[optB86b-vdW] rhombohedral BiI3: mean atomic volume = 42.7 Å³/atom [experiment: volume 42.23 Å³/atom (diffraction)]
[r2SCAN meta-GGA] RuSe2 [Pa-3]: mean atomic volume = 17.7 Å³/atom [experiment: volume 17.42 Å³/atom (diffraction)]
[r2SCAN+D4] LuLa3Se6 [Pnnm]: mean atomic volume = 27.1 Å³/atom [experiment: volume 26.68 Å³/atom (193 K, diffraction)]
[DFT (PBE)] Nd2Zr2O7 [Fd-3m]: mean atomic volume = 14.2 Å³/atom [experiment: volume 13.86 Å³/atom (diffraction)]
[B3LYP] Nb3Br8 [R-3m] (remark: it relaxed far from the starting structure): mean atomic volume = 44.1 Å³/atom [experiment: volume 25.64 Å³/atom (diffraction)]
[vdW-DF-cx] stannite Cu2CdSnSe4 [I-42m]: mean atomic volume = 24.4 Å³/atom [experiment: volume 24.26 Å³/atom (diffraction)]
[AM05] La3S4 [I-43d]: mean atomic volume = 22.9 Å³/atom [experiment: volume 23.52 Å³/atom (diffraction)]
[vdW-DF-cx] Fe7C3 [Pnma]: mean atomic volume = 8.8 Å³/atom [experiment: volume 9.31 Å³/atom (diffraction)]
[DFT (PBE)] EuCdGeSe4 [Ama2]: mean atomic volume = 28.0 Å³/atom
[vdW-DF-cx] chalcopyrite ZnGeAs2 [I-42d]: mean atomic volume = 22.5 Å³/atom [experiment: volume 22.40 Å³/atom (diffraction)]
[HSE06+D3] Ru3Ba4O10 [Cmce]: mean atomic volume = 14.2 Å³/atom
[PBE0] V [Im-3m]: mean atomic volume = 13.2 Å³/atom [experiment: volume 13.88 Å³/atom (diffraction)]
[DFT (PBEsol)] c-Zr3N4 [I-43d]: mean atomic volume = 10.8 Å³/atom [experiment: volume 10.94 Å³/atom (diffraction)]
[revPBE+D3] Eu3S4 [I-43d]: mean atomic volume = 21.3 Å³/atom [experiment: volume 22.14 Å³/atom (diffraction)]
[MACE-MPA-0 (a learned potential that was trained on PBE), at its own relaxed structure and not DFT's] Co2B [I4/mcm]: mean atomic volume = 8.6 Å³/atom [experiment: volume 8.85 Å³/atom (diffraction)]
[vdW-DF2] cotunnite-type SrH2 [Pnma]: mean atomic volume = 15.5 Å³/atom [experiment: volume 14.93 Å³/atom (293 K, diffraction)]
[rev-vdW-DF2] ScCo2 [Fd-3m]: mean atomic volume = 13.3 Å³/atom [experiment: volume 13.63 Å³/atom (diffraction)]
[r2SCANh] CaAl2Si2O7(OH)2·H2O [Cmcm]: mean atomic volume = 8.8 Å³/atom [experiment: volume 8.88 Å³/atom (295 K, diffraction)]
[AM05] C40 TaSi2 [P6_422]: mean atomic volume = 14.2 Å³/atom [experiment: volume 14.47 Å³/atom (diffraction)]
[r2SCAN0] tetragonal AuCsI3 perovskite [I4/mmm]: mean atomic volume = 43.3 Å³/atom [experiment: volume 41.49 Å³/atom (297 K, diffraction)]
[PBE+D3] δ-NaAsSe2: mean atomic volume = 24.9 Å³/atom [experiment: volume 26.13 Å³/atom (diffraction)]
[r2SCAN meta-GGA] GaPd2 [Pnma]: mean atomic volume = 14.6 Å³/atom [experiment: volume 14.54 Å³/atom (diffraction)]
[r2SCANh] La2O6S [C2/c]: mean atomic volume = 13.7 Å³/atom
[PBE0] OsAl2 [I4/mmm]: mean atomic volume = 13.7 Å³/atom